First-principles data

At the r2SCAN level, a (221) slab of monoclinic Hf8C3N2 (C2/m, monoclinic) shows a vacuum work function of 3.6 eV.
According to r2SCAN, a (211) slab of tetragonal Ta4GeB (P4/mcc, tetragonal) has an E_surf of 2.9 J m⁻².
According to r2SCAN, L12 ScAl3 has a r2SCAN λ⟨ω²⟩ with spin-orbit correction where applied of 206 meV² and an ω_log (r2SCAN, with any SOC correction) of 29.6 meV.
At the G0W0 with spin-orbit coupling level, monoclinic strontium bismuth tantalum oxide (Sr2BiTaO6) (C2/m, monoclinic) shows a calculated energy band gap of 3.2 eV.
Experimentally, Pd2MnSn (Fm-3m) has a saturation moment per atom of 1.058 μB (saturation magnetisation). According to r2SCAN, full-Heusler Pd2MnSn has a net magnetic moment μ of 1.1 μB per atom.
According to r²SCAN+rVV10, a (11-23) slab of rhombohedral cadmium indium selenide (Cd3In2Se6) (R3, rhombohedral) has an E_surf of 0.5 J m⁻².
According to PBEsol, trigonal ordered Hf1.5Ti0.5InC (P3m1, trigonal) has a line resistivity at 8 nm linewidth and 300 K (square cross-section) of 17.6 μΩ·cm.
At the HSE06 level, palmierite-type Ba3Nb2O8 (R-3m) shows a calculated Eg (direct) of 6.22 eV and a calculated Eg (with SOC) of 6.14 eV.
At the DD-r²SCANH with spin-orbit coupling level, MgZn2Se3 (Imm2) shows a bandgap difference (lowest direct − fundamental, DD-r2SCANH) of 0.00 eV.
According to PBEsol, a (11-2) slab of monoclinic Cu2TeSe2 (C2/m, monoclinic) has an E_surf of 0.0 J m⁻².
At the PBE0 level, BaSr2O3 (P-3m1) shows a volume per atom of 18 Å³ per atom.
In experiments on CuAl0.5Ga0.5Se2 (alloy), the band gap is 2.21 eV (single crystal, 10 K, from A exciton series, wavelength-modulated reflectivity). According to HSE06, Cu2GaAlSe4 (I-4) has a calculated Eg (direct) of 1.78 eV and a calculated Eg (with SOC) of 1.73 eV.
At the strained cells' stresses (r²SCAN+rVV10) level, rhombohedral ordered Mg0.75Hg0.25Te (R3m, rhombohedral) (temperature: 300, bands: hse06, carriers: electrons, doping: 19) shows a longitudinal modulus CL as entered in AMSET of 57 GPa.
According to HSE06, matlockite-type BaClF (P4/nmm) has a calculated energy band gap of 6.8 eV.
At the r2SCAN level, trigonal yttrium zinc aluminum germanide (YZnAlGe2) (P3m1, trigonal) shows a net magnetic moment μ of 0.0 μB per atom.
According to full matrix elements in PBEsol, on HSE06's bands, tetragonal ordered Cd0.5Zn0.5SiP2 (I-4, tetragonal) has a μn computed using full matrix elements of 480 cm²/(V s).
According to r²SCAN+rVV10, Ca2SnO4 (Pbam) has a G of 73 GPa and a Young's modulus (Y) of 185 GPa.
At the Boltzmann equation in r²SCAN, with Cu's mass set to 107.9 level, chalcopyrite CuGaS2 (I-42d) (temperature: 300, mass of: Cu, mass: 107.9) shows a relative coherence contribution to the lattice thermal conductivity at 300 K (BTE, r2SCAN, one element's mass changed) of 1.50 %, a four-phonon contribution to the total scattering rate of heat-carrying phonons at 300 K with one element's mass modified (BTE, r2SCAN) of 15.6 %, a phonon MFP at 50% κL accumulation at 300 K from the r2SCAN BTE with the atomic mass of one element modified of 177.6 nm, an a-axis lattice thermal conductivity κ_lat at 300 K with mass substitution on one element (r2SCAN, phonon BTE) of 6.60 W/m-K, a b-axis lattice thermal conductivity at 300 K (BTE, r2SCAN) with the atomic mass of one element changed of 6.60 W/m-K and a κL along c at 300 K (r2SCAN BTE, mass of one atomic species changed) of 7.31 W/m-K.
At the r²SCAN's bands fitted to HSE06's (with spin-orbit coupling) level, YWB4 (Pbam) shows a band-gap energy of the bands employed, from HSE06 with spin-orbit coupling (SOC) of 0.44 eV.
According to r²SCAN, from the Fermi surface, monoclinic intermetallic Nb2Pd8Pt (C2/m, monoclinic) has a mean plasma energy ħω_p of 2.65 eV.
At the r²SCAN+rVV10, at 300 K with vibrations level, rhombohedral zinc beryllium sulfide (Zn3BeS4) (R3m, rhombohedral) shows a phonon-corrected volume V at 300 K from the r2SCAN meta-GGA of 18.27 Å³ per atom.
According to r2SCAN, monoclinic NaCaBe2(BO3)2F (Cc, monoclinic) has a clamped-ion permittivity ε∞ computed with the r2SCAN functional of 2.55.
According to r2SCAN, a (110) slab of A15 V3Au has a vacuum work function of 4.2 eV.
According to r2SCAN, orthorhombic scandium germanide (Sc3Ge4) (Cmcm, orthorhombic) has a G of 58 GPa and a Young's modulus (Y) of 144 GPa.